Zr3Ti2S10 [P-1] by LDA → theoretical widest gap near the Fermi level 0.294 eV, theoretical gap between filled and empty levels 0.294 eV
LaTl2P2S7 [C2/m], zinc incorporated on the thallium sublattice (3-fold site), dopant: Zn, 25% by r²SCAN → theoretical widest gap near the Fermi level 1.747 eV, theoretical gap between filled and empty levels 0.000 eV
NaSr3TaO6 [R-3c], neutral vacancy on the strontium sublattice, simulation box of 44 atoms by PBEsol → theoretical widest gap near the Fermi level 3.816 eV, theoretical gap between filled and empty levels 0.000 eV
MgIn2SnO6 [R3], neutral interstitial xenon, simulation box of 40 atoms by HSE06 → theoretical widest gap near the Fermi level 2.958 eV, theoretical gap between filled and empty levels 2.958 eV
Ag2CdSiS3Te [Cm], bromine incorporated on the tellurium sublattice, sublattice concentration 1/4 by r²SCAN+rVV10 → theoretical widest gap near the Fermi level 0.775 eV, theoretical gap between filled and empty levels 0.000 eV
Ga5Al3Sb8 [Cmm2], selenium incorporated on the antimony sublattice (next to 3 Al and 1 Ga), sublattice concentration 1/16 by HSE06 → theoretical widest gap near the Fermi level 0.764 eV, theoretical gap between filled and empty levels 0.000 eV
BaSr2Ti3O9 [P-3m1], neutral vacancy on the oxygen sublattice (site 1 of 2), simulation box of 30 atoms by HSE03 (remark: doubtful: the moment doesn't fit the electron count, so bands are partly filled on this k-mesh) → theoretical widest gap near the Fermi level 2.098 eV, theoretical gap between filled and empty levels 0.000 eV, net spin moment of the cell 1.549 μB, largest spin moment on one atom 0.189 μB
2H-BaNiO3 [P63/mmc], rhenium incorporated on the nickel sublattice, sublattice concentration 1/6 by HISS → theoretical widest gap near the Fermi level 2.116 eV, theoretical gap between filled and empty levels 0.000 eV, net spin moment of the cell 3 μB, largest spin moment on one atom 1.456 μB
Cs3CdH5 [I4/mcm], neutral vacancy on the cadmium sublattice, simulation box of 36 atoms by MVS → theoretical widest gap near the Fermi level 3.388 eV, theoretical gap between filled and empty levels 3.388 eV
Cu2CdSiSSe3 [Cm] by B3LYP → theoretical widest gap near the Fermi level 1.975 eV, theoretical gap between filled and empty levels 1.975 eV
orthorhombic LaGaO3 [Pnma], selenium incorporated on the gallium sublattice, sublattice concentration 1/8 by PBE0 → theoretical widest gap near the Fermi level 2.596 eV, theoretical gap between filled and empty levels 2.596 eV, net spin moment of the cell 1 μB, largest spin moment on one atom 0.345 μB; vs experiment: undoped LaGaO3 (Pnma): band gap 4.4 eV
Mg3Nb6O11 [P-3m1], rhenium incorporated on the niobium sublattice, sublattice concentration 1/12 by DD-r²SCANH → theoretical widest gap near the Fermi level 1.229 eV, theoretical gap between filled and empty levels 1.229 eV
Pt3SnSeS7 [Cm], neutral vacancy on the sulfur sublattice (site 4 of 7), simulation box of 24 atoms by M08-HX → theoretical widest gap near the Fermi level 2.062 eV, theoretical gap between filled and empty levels 2.062 eV
MoSTe [Pnma], Sb substituting for Te, 1 in 8 by r²SCAN+D3(BJ) → theoretical widest gap near the Fermi level 0.677 eV, theoretical gap between filled and empty levels 0.000 eV
Rb2MgCdF6 [P4/mmm], bromine incorporated on the fluorine sublattice (next to 2 Cd), sublattice concentration 1/18 by optB86b-vdW → theoretical widest gap near the Fermi level 4.101 eV, theoretical gap between filled and empty levels 4.101 eV
hexagonal GeSb4Te7 by PBE0 → theoretical widest gap near the Fermi level 0.936 eV, theoretical gap between filled and empty levels 0.936 eV; vs experiment: GeSb4Te7 (amorphous): optical gap 0.5 eV (film, optical transmission)
Ba3Ti2MnO9 [P-3m1] by PBEsol → theoretical widest gap near the Fermi level 1.090 eV, theoretical gap between filled and empty levels 1.090 eV
Mo4SSe3Te4 [P1], neutral selenium antisite on the tellurium site (site 1 of 4), simulation box of 24 atoms by HSE06 → theoretical widest gap near the Fermi level 0.886 eV, theoretical gap between filled and empty levels 0.886 eV
MgCd5HgTe7 [P1], iodine incorporated on the tellurium sublattice (site 5 of 7), sublattice concentration 1/14 by HSE06 → theoretical widest gap near the Fermi level 1.294 eV, theoretical gap between filled and empty levels 0.000 eV
KNaTeBr6 [P312], neutral K interstitial, 27-atom cell by HSE06 → theoretical widest gap near the Fermi level 2.470 eV, theoretical gap between filled and empty levels 0.000 eV, net spin moment of the cell 1 μB, largest spin moment on one atom 0.144 μB
AlSBr [C2/m] by LDA → theoretical widest gap near the Fermi level 2.934 eV, theoretical gap between filled and empty levels 2.934 eV
NaAgV2O4F4 [P2/c] by HSE06 → theoretical widest gap near the Fermi level 3.622 eV, theoretical gap between filled and empty levels 3.622 eV
PdZnF4 [I-4], bromine incorporated on the fluorine sublattice, sublattice concentration 1/16 by HSE06 → theoretical widest gap near the Fermi level 3.562 eV, theoretical gap between filled and empty levels 3.562 eV
SrTa4O11 [P6322], silver incorporated on the tantalum sublattice (site 1 of 2), sublattice concentration 1/8 by HSE06 → theoretical widest gap near the Fermi level 2.738 eV, theoretical gap between filled and empty levels 2.058 eV